DFT results

indium aluminum nitride (InAl3N4) (P3m1), (11-20) surface plane, 8.0 Å thick
functional: HSE06@PBE
ionization potential: 6.14 eV

zinc chromite (I41/amd), In replacing Zn, on 1 of 4 sublattice sites
functional: DFT (PBE)
remark: doubtful
net spin moment of the cell: 0.001 μB
largest spin moment on one atom: 3.028 μB

rocksalt indium nitride(001) surface (Fm-3m), 4.7 Å thick
functional: PET-OMat-S (machine-learned potential)
surface energy: 0.66 J/m²

PdHg, (110) film, about 11 Å thick, with Fe for the outermost Hg
functional: DFT (LDA)
spin polarisation near the Fermi level: -76.97 %
largest spin moment on one atom: 3.164 μB

CuAlTe2 (I-42d), (110) surface, 8.6 Å film
functional: revPBE
calculated smallest direct gap: 1.289 eV
experiment: bulk CuAlTe2 (I-42d): band gap 2.06 eV

Si2GeSn (P-6m2), neutral vacancy on the Si sublattice (next to 4 Si), periodic cell with 32 atoms
functional: DFT (r2SCAN)
density of states within about 0.4 eV of the Fermi level: 0.164 states/eV per atom

indium gallium arsenide (InGa2As3) (Imm2), (100) surface plane, 6.1 Å thick
functional: DFT (LDA)
surface energy: 0.77 J/m²

gallium aluminum phosphide (GaAlP2) (P-4m2), neutral vacancy on the P sublattice, periodic cell with 32 atoms
functional: DFT (PBE)
remark: doubtful
net spin moment of the cell: 0.475 μB
largest spin moment on one atom: 0.042 μB

aluminum gallium arsenide (AlGaAs2) (P4/mmm)
functional: PET-OMAD-S (machine-learned potential)
volume: 18.3 Å³ per atom

SrHfO3 (Pnma)
functional: DFT (PBEsol)
lattice constant a: 5.766 Å
lattice constant b: 8.114 Å
lattice constant c: 5.735 Å
experiment: a = 5.765, b = 8.134, c = 5.752 Å (powder, neutron diffraction, on the paper's own axes)

ScGe2SbTe5 (P3m1), neutral antisite Sb on the Ge sublattice (site 1 of 2), 36-atom simulation cell, with respect to the elemental phases
functional: rev-vdW-DF2
remark: doubtful
formation energy: 0.77 eV

Ni4Al2BiSb (Pm)
functional: DFT (r2SCAN)
remark: doubtful: it includes the strain energy of another functional's geometry
energy of mixing from Ni2AlBi and Ni2AlSb in the Pmn21 structure: 12.10 meV/atom

tetragonal WO3 (P4/ncc), Mo substituting for W, 1 in 8
functional: DFT (PBEsol)
remark: doubtful: the cells may differ in a second way, such as a distortion that only some of them made, so their differences needn't come from the stated change
lattice constant a: 5.309 Å
lattice constant c: 7.731 Å
mean distance from the doped site to its 5 nearest neighbours: 1.879 Å
change in volume per atom: 0.206 %

Sn4S5Se3 (Pm)
functional: PBE+D3(BJ)
mean spacing of the layers: 5.888 Å

Ge2N2O (Cm), neutral vacancy on the Ge sublattice, periodic cell with 30 atoms
functional: HSE06@PBE
remark: doubtful
calculated widest gap near the Fermi level: 1.763 eV

SnSb2Te4 (R-3m)
functional: hybrid DFT (HSE06)
calculated smallest direct gap: 0.337 eV

V2Al5 intermetallic (P4/mbm)
functional: PET-MAD-S 1.6 (machine-learned potential)
remark: without LO-TO splitting
highest zone-center phonon frequency: 385 cm⁻¹

PtAu intermetallic (R-3m), (10-10) surface plane, 5.7 Å thick
functional: DFT (PBEsol)
work function: 5.57 eV

LiAg2 intermetallic (P-3m1)
functional: rSCAN
density of states within about 0.2 eV of the Fermi level: 0.276 states/eV per atom
mean Fermi velocity: 11.50 10⁵ m/s

SiGeS2Se2, two-dimensional structure
functional: PBE+D3
density of states within about 0.4 eV of the Fermi level: 0.170 states/eV per atom

TiPtSi2 (Pmn21)
functional: DFT (PBEsol)
formation energy: -0.65 eV per atom

PdSeS(010) surface (P21/c), 11.5 Å thick
functional: DFT (PBE)
work function: 4.72 eV

yttrium monochloride (R-3m), two-dimensional structure, 2 monolayers
functional: PBE+D3(BJ)
density of states within about 0.2 eV of the Fermi level: 1.593 states/eV per atom

KLaZrTiO6 (I-4)
functional: DFT (r2SCAN)
remark: doubtful
mean electron effective mass: 1.63 electron masses

InGa2PSb2 (Imm2), (010) surface, 8.6 Å film
functional: PET-OMat-S (machine-learned potential)
surface energy: 0.46 J/m²

PdTe2 (Pa-3), neutral Pd vacancy, 24-atom cell, Te-rich
functional: DFT (PBE)
remark: doubtful
formation energy: 0.21 eV

NbSiC2 (P3m1), In replacing Nb, on 1 of 9 sublattice sites
functional: DFT (PBEsol)
lattice constant a: 3.196 Å
lattice constant c: 5.535 Å
mean distance from the doped site to its 4 nearest neighbours: 2.192 Å
change in volume per atom: 0.718 %

In3Sn intermetallic (Fm-3m)
functional: DFT (PBEsol)
remark: doubtful: the cell and its end members may not have kept one structure
energy of mixing from In and Sn in the Im-3m structure: -18.30 meV/atom

In5P3As2 (Cm), neutral P vacancy (site 1 of 2), 30-atom cell
functional: DFT (PBEsol)
calculated gap between filled and empty levels: 0.000 eV

molybdenum phosphide, (10-10) thin film, thickness ≈ 14 Å, C substituted for the outermost P
functional: DFT (r2SCAN)
density of states within about 0.2 eV of the Fermi level: 0.534 states/eV per atom

vanadium niobium oxide (VNbO5) (Pmc21)
functional: vdW-DF2
remark: doubtful: it relaxed to a cell whose proportions differ from the given one's by over 8%
hole mass (harmonic mean over directions): 3.219 m_e

Hf2Ni8AsP3 (Amm2)
functional: DFT (PBEsol)
calculated band gap: 0.00 eV